Calculated properties

Ir2Sn (Pnma)
functional: r2SCAN
calculated electronic band gap: 0.00 eV

ordered Mg0.5Zn0.5S (#26), -3.6% uniaxial strain along [010], other dimensions held
functional: HSE06
calculated min. direct gap: 3.879 eV
hole effective mass mh* harmonically averaged over directions: 0.644 m0
E(ε) − E(0): 9.780 meV per atom
σ (uniaxial, tension positive): -3.933 GPa

Co3 Mo4 Ni1 Rh8 (#8), +1% biaxial strain in the (010) plane
functional: PBEsol
cell volume per atom: 13.2 Å3/atom

Fe1 Mn1 Pd2 (#139), on the lattice of TiFePd2
functional: HSE06
bulk modulus B: 148 GPa

Ba1 Mn4 O8 Sr1 (#162)
functional: PBEsol
formation enthalpy: -1.96 eV per atom

Ru3Ni3Ge2Si2 (Cm), +0.5% biaxial strain in the (010) plane
functional: SevenNet-l3i5 (machine-learned potential)
E(ε) − E(0): 0.249 meV per atom
average in-plane normal stress (+ tensile, − compressive): 0.556 GPa

Al1 Cu6 Ti1 (#25)
functional: PET-OMat-S (machine-learned potential)
formation enthalpy: -0.12 eV per atom

N2 Sc3 Sn2 Ti1 (#156)
functional: vdW-DF3-opt2
cell volume per atom: 16.1 Å3/atom

Ir5 Nb2 Ta2 (#71)
functional: optB88-vdW
near-Fermi-level density of states (DOS, window half-width ≈ 0.2 eV): 0.591 states/eV per atom

Cu3 Ni1 Ta12 (#139)
functional: PBEsol
remark: doubtful: the cell is unstable against strain in DFT
elastic tensor component C11: 313.7 GPa
elastic tensor component C12: 162.4 GPa
elastic tensor component C13: 141.8 GPa
elastic tensor component C33: 324.4 GPa
elastic tensor component C44: 67.67 GPa

Sc6WO12 (R-3)
functional: HSE06
cell volume per atom: 11.4 Å3/atom
observed: volume = 11.64 Å³/atom (diffraction)

Bi1 O6 Sb1 Sr2 (#148)
functional: HSE06
formation enthalpy: -2.08 eV per atom

Nb2 O9 Pb3 Ti1 (#164), on the lattice of Ba3Nb2TiO9
functional: optB86b-vdW
calculated electronic band gap: 0.00 eV

PdO2F2 (P-1)
functional: LDA
remark: doubtful: it relaxed to a cell whose proportions differ from the given one's by over 8%
cell volume per atom: 11.3 Å3/atom

As3 Ge4 In4 S4 Sb1 (#160), on the lattice of In4SbAs3Sn4S4
functional: LDA
near-Fermi-level density of states (DOS, window half-width ≈ 0.4 eV): 0.109 states/eV per atom

ordered Ta1.5Nb0.5Mo (#139), I4/mmm order with 67% unlike pairs
functional: TM
near-Fermi-level density of states (DOS, window half-width ≈ 0.4 eV): 1.003 states/eV per atom
energy relative to the ordered P4/mmm structure: 10.46 meV per atom

B4 In1 N3 P2 (#160)
functional: WC
calculated electronic band gap: 0.00 eV

Mg2 O3 Sn1 (#10)
functional: r2SCAN-L
remark: doubtful: the gap is so narrow that the bands may be crossed or inverted
calculated electronic band gap: 0.03 eV

Bi1 Te2 (#12)
functional: r2SCAN
density ρ: 6.993 g/cc
average nearest-neighbour interatomic distance: 2.861 angstrom
lattice parameter a: 16.21 angstrom
lattice parameter b: 4.504 angstrom
lattice parameter c: 6.269 angstrom
lattice parameter β (conventional cell): 105.6 deg

Co3 Ir2 Si5 (#12)
functional: r2SCAN
d_min(Ir–first shell): 2.376 angstrom
distance from iridium to the furthest atom in its first coordination sphere: 2.825 angstrom

Al2 Ga2 Yb1 (#139)
functional: r2SCAN
bulk modulus B: 69 GPa

Cu2 Gd1 Ge2 (#139)
functional: r2SCAN
calculated electronic band gap: 0.00 eV

Au1 Ga1 O1 S1 (#14)
functional: r2SCAN
energy at which optical absorption first reaches 10 per micrometre: 3.254 eV
optical reflectance for 589 nm light: 19.50 %
index of refraction n for 589 nm light: 2.582
absorption index k at 589 nm: 0.000
index of refraction n for 193 nm light: 1.913
absorption index k at 193 nm: 1.590

Al4 Mg1 Pd5 (#123), -2% biaxial strain in the (100) plane
functional: r2SCAN
cell volume per atom: 14.4 Å3/atom